| crystal | space group | case | functional | remark | result | observed |
|---|---|---|---|---|---|---|
| CuPdHf | I4mm, tetragonal | (110) biaxial strain, ε = -1% | r2SCAN | - | computed band gap 0.00 eV | - |
| MoErN2 | R-3m, rhombohedral | - | MACE-MPA-0 (machine-learned potential) | not the ground state; without LO-TO splitting | highest Γ-point phonon frequency 509 1/cm | - |
| Cd3Mg2S3Se2 | Imm2, orthorhombic | -0.5% strain applied along the [001] axis | HSE06 | - | computed minimum direct band gap 2.377 eV; strain energy -0.011 meV atom⁻¹; stress along the uniaxial loading direction (positive for tension) -0.143 GPa | - |
| A15 SnTa3 | - | (110) biaxial strain, ε = -2% | PBEsol | - | average volume per atom 18.0 A^3/atom | unstrained SnTa3 (Pm-3n): volume 18.36 Å³/atom (diffraction) |
| Hf7Mg2O16 | R-3, rhombohedral | - | r2SCAN | - | hole effective mass (harmonic mean over directions) 4.543 m0 | - |
| W3Mo5Nb | Imm2, orthorhombic | - | r2SCAN | - | average volume per atom 16.0 A^3/atom | - |
| Mn2CaCs2Te4 | C2/m, monoclinic | cell parameters taken from Cs2CaCd2Te4 | r2SCAN | - | largest atomic spin magnetic moment 4.406 μB | - |
| ZrPtSe2Te2 | P-3m1 | - | r2SCAN+D3(BJ) | - | a 3.888 Å; c-axis lattice parameter 12.01 Å; D_calc 7.385 g/cc; avg. NN distance r_NN 2.691 Å | - |